Calculated properties

layered perovskite Ta₂SrLi₂O₇ in No. 63 by r²SCAN => ρ 6.78 g/cm³, energy relative to the most stable decomposition products -4 meV/atom, cohesive energy (E_coh) 6.45 eV per atom
PH₂Cl₂ in No. 1, no spin by r2SCAN+D4 => ΔHf -0.48 eV per atom
Au₂LuGd₂ in No. 127 by r²SCAN (remark: the magnetic order is undecided) => total magnetic moment per atom 3.23 μ_B/atom
TeO₂ (tellurium(IV) oxide) in No. 14 by HSE06 => calculated band-gap energy 3.34 eV; vs experiment: TeO2 (α, P41212): optical gap 3.75 eV
In₃KS₄ in No. 166 by HSE06 => calculated band-gap energy 1.39 eV
ordered CsMo₃Te₁.₅S₁.₅ in No. 189 by r2SCAN+rVV10 => ρ 5.97 g/cm³, energy relative to the most stable decomposition products -6 meV/atom, cohesive energy (E_coh) 4.68 eV per atom
NaLaO₂ (sodium lanthanum oxide) in No. 12 by HSE06 => calculated band-gap energy 5.01 eV
SnZn₂S₄ in No. 74 by r2SCAN+rVV10 => calculated band-gap energy 0.73 eV
HgBaO₂ in No. 187 by r²SCAN => volume per atom 23.4 Å3/atom; vs experiment: HgBaO2 (P6322): volume 20.59 Å³/atom (diffraction)
β-dizinc pyrophosphate by HSE06 => calculated band-gap energy 5.89 eV
AlFeBaTe₄ in No. 44 by r²SCAN => volume per atom 33.8 Å3/atom
Mn2GeO6 in P42/mnm by r2SCAN+U => ρ 5.53 g/cm³, energy relative to the most stable decomposition products 1 meV/atom
Mg2ZnS2Br2 in P3m1 by r2SCAN+rVV10 => exfoliation energy 23.3 meV/Å²
Fe₂OF₄ in No. 121 by r2SCAN+U => total magnetic moment per atom 0.00 μ_B/atom
PbICl (lead chloroiodide) in No. 38 by r2SCAN+rVV10 => ρ 6.89 g/cm³, energy relative to the most stable decomposition products 28 meV/atom, cohesive energy (E_coh) 3.03 eV per atom
rock-salt lithium fluoride by PBE => ρ 2.56 g/cm³, energy relative to the most stable decomposition products 7 meV/atom, cohesive energy (E_coh) 4.33 eV per atom; vs experiment: density 2.6 g/cm³ (rock-salt), cohesive energy 852 kJ/mol (atomization energy of the solid, per formula unit)